Simulation summary

## NbSnS₄, nanosheet
DFT (PBE) results
near-Fermi-level density of states (DOS, window half-width ≈ 0.2 eV): 0.478 states/eV per atom

## Mn₂FeAs₂O₈ [P2₁/c, no. 14]
PBE+U results
max. atomic spin moment m_s: 4.620 μB

## wurtzite AlAs, -3% biaxial strain in the (10-10) plane
AM05 results
remark: without LO-TO splitting
ω_max(Γ): 381 1/cm
experimental value: unstrained AlAs (zinc blende, F-43m): highest zone-centre phonon 363 cm⁻¹ (Raman)

## Cd5SeTe4 [Imm2]
HSE06@PBE results
computed direct band gap: 1.190 eV
experimental value: Cd5SeTe4 (alloy, F-43m): band gap 1.43 eV (photoluminescence)

## CdZn₇S₆Te₂ [P3m1, no. 156], +1% biaxial strain in the (11-20) plane
DFT (PBEsol) results
relative change in the (112̄0) interplanar spacing: -0.838 %

## Zn5S2Se2Te [I-4m2]
WC results
remark: doubtful: it includes the strain energy of another functional's geometry
enthalpy of formation: -0.6 eV atom⁻¹

## Ag₂Sb₂S₃Te₃ [Cm, no. 8]
MACE-MPA-0 (machine-learned potential) results
lowest zone-center optical phonon frequency (negative if imaginary): -26.38 1/cm

## GeSi3C3Sn [Cm], +1% biaxial strain in the (100) plane, other dimensions held
r2SCAN meta-GGA results
average nearest-neighbour interatomic distance: 1.992 Å
shortest Ge–neighbor distance in the first coordination shell: 2.284 Å
largest Ge–ligand distance in the first coordination shell: 2.504 Å

## InAl₅N₃P₃ [P3m1, no. 156]
DFT (PBEsol) results
cell volume per atom: 16 Å^3/atom

## CdSn₅O₆ [P4mm, no. 99]
AM05 results
remark: doubtful: the gap is so narrow that the bands may be crossed or inverted
computed direct band gap: 0.984 eV

## InCu₃O₂ [R3̄m, no. 166], at 7.5 GPa
DFT (PBEsol) results
lowest zone-center optical phonon frequency (negative if imaginary): 65.67 1/cm

## ScGa₂AlN₄ [P4mm, no. 99]
TPSS results
remark: doubtful
effective mass of electrons: 0.27 m_e

## Lu₂Zn₁₇ [R3̄m, no. 166], +2.4% biaxial strain in the (0001) plane
DFT (PBEsol) results
a-axis length: 8.960 Å
cell length c: 12.67 Å
ρ_calc: 8.264 g/cm³
average nearest-neighbour interatomic distance: 2.578 Å
shortest Zn–neighbor distance in the first coordination shell: 2.513 Å
largest Zn–ligand distance in the first coordination shell: 3.159 Å
experimental value: unstrained Lu2Zn17 (R-3m): a = 8.922, c = 13.102 Å (diffraction structure determination)

## IrCu [Cmmm]
WC results
computed VBM–CBM gap: 0.0 eV

## ZrHfO₄ [P4̄m2, no. 115], +1% biaxial strain in the (001) plane
GW (G0W0@PBE) results
computed VBM–CBM gap: 5.6 eV

## Li₂AgPb [F4̄3m, no. 216]
rev-vdW-DF2 results
elastic stiffness c44: 33.01 GPa
Poisson's ratio (Voigt–Reuss–Hill average): 0.325

## YHf₂Ta [Pmm2, no. 25], on the lattice of YHf2V
DFT (PBE) results
near-Fermi-level density of states (DOS, window half-width ≈ 0.2 eV): 1.059 states/eV per atom
mean carrier speed at the Fermi energy: 2.605 10⁵ m/s

## Cu3Au-type TaIr₃, +1.5% biaxial strain in the (001) plane
vdW-DF-C09 results
cell volume per atom: 15 Å^3/atom
experimental value: unstrained TaIr3 (Pm-3m): volume 14.70 Å³/atom (diffraction)

## rock-salt RbBr, +2% biaxial strain in the (001) plane, other dimensions held
DFT (PBEsol) results
lowest zone-center optical phonon frequency (negative if imaginary): 71.78 1/cm
direction-averaged optical dielectric constant: 2.534
orientationally averaged refractive index in the long-wavelength limit: 1.592
Δn (n_e − n_o): 0.006
experimental value: unstrained RbBr (Fm-3m): electronic permittivity 2.3, refractive index 1.553 (powder, at 589 nm, grain immersion in white light)

## V₄ZnC₃ [P6₃/mmc, no. 194]
TPSS results
remark: doubtful: it includes the strain energy of another functional's geometry
enthalpy of formation: -0.5 eV atom⁻¹

## NbCo2Ni [P4/mmm]
r2SCAN+rVV10 results
near-Fermi-level density of states (DOS, window half-width ≈ 0.2 eV): 0.327 states/eV per atom
mean carrier speed at the Fermi energy: 3.612 10⁵ m/s
spin polarisation of the electronic states near the Fermi level: -78.03 %
max. atomic spin moment m_s: 0.655 μB

## Zn₄S₂SeTe [P3m1, no. 156], P3m1 order with 10% unlike pairs
PET-MAD-S 1.6+D3(BJ) (machine-learned potential) results
enthalpy of formation: -0.8 eV atom⁻¹

## K₃LiFe₂F₉ [P4/mmm, no. 123]
PBE+U results
cell volume per atom: 15 Å^3/atom

## HgZn [P6̄m2, no. 187]
DFT (PBEsol) results
remark: doubtful
mean carrier speed at the Fermi energy: 12.57 10⁵ m/s